First-principles data

Cu2Th [P6/mmm]; r2SCAN; volume: 19 Å³/atom [experimental value: volume 19.29 Å³/atom (diffraction)]